First-principles data

zinc-blende GaAs / PBE / lattice parameter a 5.742 Å; vs expt.: a = 5.653 Å (zincblende, 300 K)
YAl2 (Fd-3m, cubic) / r²SCAN+D3 / lattice parameter a 7.813 Å; vs expt.: a = 7.86 Å (MgCu2 type (C15))
Ba3Tb2P4S16 (Pbcn, orthorhombic) / r2SCAN / lattice parameter a 19.291 Å / lattice parameter b 10.359 Å / lattice parameter c 12.725 Å; vs expt.: a = 19.113, b = 10.261, c = 12.616 Å (293 K, diffraction, on the paper's own axes)
AuCl3 (P21/c, monoclinic) / RPBE (remark: it relaxed far from the starting structure) / lattice parameter a 7.765 Å / lattice parameter b 12.922 Å / lattice parameter c 8.067 Å / β 117.90 deg; vs expt.: a = 6.57, b = 11.04, c = 6.44 Å (X-ray cell quoted from Acta Cryst. 11, on the paper's own axes)
Cs2ZnGe3S8 (P21/c) / r²SCAN-L (remark: it relaxed far from the starting structure) / lattice parameter a 7.302 Å / lattice parameter b 17.059 Å / lattice parameter c 15.385 Å / β 123.79 deg
ZnBr2 (I41/acd) / SCAN / lattice parameter a 11.628 Å / lattice parameter c 21.556 Å; vs expt.: a = 11.389, c = 21.773 Å (diffraction)
titanite-type CaSi2O5 (C2/c, monoclinic) / HSE06 / lattice parameter a 6.369 Å / lattice parameter b 8.381 Å / lattice parameter c 6.575 Å / β 113.62 deg; vs expt.: a = 6.342 Å (single crystal, single-crystal X-ray diffraction at room pressure, on the paper's own axes)
Be2C (Fm-3m) / vdW-DF-cx / lattice parameter a 4.333 Å; vs expt.: a = 4.34 Å (CaF2 type)
K3Cr2P3S12 (P21/c, monoclinic) / vdW-DF-cx (remark: it relaxed far from the starting structure) / lattice parameter a 9.689 Å / lattice parameter b 12.003 Å / lattice parameter c 19.237 Å / β 113.50 deg
LaAu2Ge2 (I4/mmm, tetragonal) / HSEsol / lattice parameter a 4.430 Å / lattice parameter c 10.345 Å; vs expt.: a = 4.422, c = 10.45 Å (ThCr2Si2-type tetragonal, 300 K, powder XRD)
AgPd(IO3)3 (P-1, triclinic) / revTPSS (remark: it relaxed far from the starting structure) / lattice parameter a 7.183 Å / lattice parameter b 8.989 Å / lattice parameter c 7.853 Å / interaxial angle alpha 65.98 deg / β 86.04 deg / interaxial angle gamma 92.05 deg
LaIr2 (Fd-3m, cubic) / revPBE / lattice parameter a 7.771 Å; vs expt.: a = 7.688 Å (C15 Cu2Mg type)
rock-salt EuTe (Fm-3m, cubic) / r²SCAN+D3 / lattice parameter a 6.510 Å; vs expt.: a = 6.598 Å
Tl4CdI6 (P4/mnc) / LAK / lattice parameter a 9.581 Å / lattice parameter c 9.968 Å; vs expt.: a = 9.222, c = 9.603 Å (diffraction)
Pd2ZrGa (Fm-3m, cubic) / r²SCAN-L / lattice parameter a 6.444 Å; vs expt.: a = 6.375 Å (polycrystal, powder XRD)
Mn5Si3-type Zr5Si3 (P63/mcm, hexagonal) / PBEsol / lattice parameter a 7.933 Å / lattice parameter c 5.510 Å; vs expt.: a = 7.886, c = 5.558 Å (Mn5Si3 type)